When ordered In$_{0.8}$Al$_{0.2}$P$_{0.2}$As$_{0.8}$ [Imm2] is calculated with GW (G₀W₀@PBE), the calculated E$_g$^dir is 0.802 eV. We ran DFT-LDA on MgAl$_2$B$_2$O$_7$ [R32] and found that its calculated E$_g$^dir is 4.663 eV. When α-Li$_2$O (+0.8% biaxial strain in the (110) plane) is calculated with HSE06 hybrid DFT, the calculated E$_g$^dir is 7.037 eV. We ran evGW0@r2SCAN on ordered Sn$_{0.25}$Si$_{0.75}$ [Pmmn] (-2.25% biaxial strain in the (010) plane, other dimensions held) and found that its calculated E$_g$^dir is 0.764 eV. We ran revPBE0 on SrCuInSe$_3$ [P2$_1$/m] and found that its calculated E$_g$^dir is 1.799 eV. When In5As4Sb [I-4] is calculated with revM06, the calculated E$_g$^dir is 1.563 eV. We ran optB88-vdW+U on Cd2SiO4 [I-42d] (on the lattice of Zn2SiO4) and found that its calculated E$_g$^dir is 1.820 eV. We ran rSCAN on Sr$_4$PbS$_5$ [I4/mmm] and found that its calculated E$_g$^dir is 1.746 eV. We ran DD-r2SCANH on CaAl$_2$Si$_2$O$_8$ [P$\bar{3}$] and found that its calculated E$_g$^dir is 9.121 eV. When ordered Sc$_{0.5}$Al$_{0.5}$N [P$\bar{4}$m2] (at 8 GPa) is calculated with WC, the calculated E$_g$^dir is 2.878 eV. When TlTeS [P1] (+2.25% biaxial strain in the (001) plane, other dimensions held) is calculated with DD-r2SCANH, the calculated E$_g$^dir is 1.790 eV. We ran evGW0@r2SCAN on BaBiO$_2$Br [I4mm] and found that its calculated E$_g$^dir is 3.521 eV. We ran DFT-LDA on Mo2CrS2Se4 [P3m1] (-2% biaxial strain in the (0001) plane) (remark: not the ground state; doubtful: the gap is so narrow that the bands may be crossed or inverted) and found that its calculated E$_g$^dir is 0.118 eV. When unstrained RuSi (P213) is measured, the band gap is 0.26 eV (electrical transport). When FeSi-type RuSi [P2$_1$3] (-1.5% uniaxial strain along [001]) is calculated with DFT-LDA (remark: doubtful: the gap is so narrow that the bands may be crossed or inverted), the calculated E$_g$^dir is 0.326 eV. We ran B3LYP+SOC on ordered Hg$_{0.25}$Mg$_{0.75}$Se$_{0.75}$Te$_{0.25}$ [P3m1] (-2.4% biaxial strain in the (11-20) plane) and found that its calculated E$_g$^dir is 1.301 eV, its strain energy is 7.081 meV per atom and its average in-plane stress (tensile positive) is -1.566 GPa. When ZrGeO$_4$ [Cmmm] (-0.75% biaxial strain in the (001) plane) is calculated with r2SCANh, the calculated E$_g$^dir is 2.929 eV. We ran WC on ordered Sn$_{0.5}$Ge$_{0.5}$S$_2$ [P$\bar{4}$2c] (on the lattice of SnGeSe4) and found that its calculated E$_g$^dir is 1.130 eV. When Mg$_2$HfO$_4$ [C2/m] (-0.75% biaxial strain in the (100) plane) is calculated with TASK, the calculated E$_g$^dir is 5.899 eV. When ordered Cd$_{0.75}$Zn$_{0.25}$S$_{0.125}$Se$_{0.875}$ [P3m1] (+4.5% biaxial strain in the (0001) plane, other dimensions held) is calculated with HISS, the calculated E$_g$^dir is 1.915 eV, the strain energy is 39.41 meV per atom and the average in-plane stress (tensile positive) is 4.792 GPa. When MgSc$_2$O$_4$ [Cmce] is calculated with HSE06 hybrid DFT, the calculated E$_g$^dir is 5.256 eV. We ran vdW-DF3-opt2 on Mg$_3$SnS$_2$Te$_2$ [P3m1] (at 6 GPa) and found that its calculated E$_g$^dir is 1.025 eV. When Ca$_4$N$_2$HI [R$\bar{3}$m] is calculated with DFT (PBEsol), the calculated E$_g$^dir is 2.227 eV. We ran optPBE-vdW on CuGaSTe [I212121] (on the lattice of CuAlSTe) and found that its calculated E$_g$^dir is 0.271 eV. We ran HSE06 hybrid DFT on Sc$_2$YAlN$_4$ [P3m1] and found that its calculated E$_g$^dir is 2.826 eV. We ran r2SCAN meta-GGA on Cs$_2$CdSnCl$_6$ [Fm$\bar{3}$m] and found that its calculated E$_g$^dir is 2.877 eV. When ordered GeS$_{0.25}$Se$_{0.25}$Te$_{0.5}$ [R3m] (-0.5% biaxial strain in the (0001) plane) is calculated with HSE06 hybrid DFT, the calculated E$_g$^dir is 1.030 eV. When FrPb$_2$F$_5$ [I4/mmm] is calculated with r2SCAN+SOC, the calculated E$_g$^dir is 3.508 eV. We ran DD-RSH-CAM on KLiZn3O4 [Cm] and found that its calculated E$_g$^dir is 5.122 eV. We ran evGW@r2SCAN on pyrophyllite dehydroxylate (Al$_2$Si$_4$O$_{11}$) (+2.25% biaxial strain in the (001) plane, other dimensions held) and found that its calculated E$_g$^dir is 8.270 eV. When Ag4TeSe [P4mm] is calculated with HSEsol, the calculated E$_g$^dir is 2.459 eV. When ordered Cs$_2$Te$_{0.5}$Se$_{0.5}$S$_2$ [Cm] is calculated with optB88-vdW, the calculated E$_g$^dir is 1.014 eV. When MgZrSe$_2$ [P6$_3$/mmc] is calculated with HSE06 hybrid DFT, the calculated E$_g$^dir is 1.290 eV.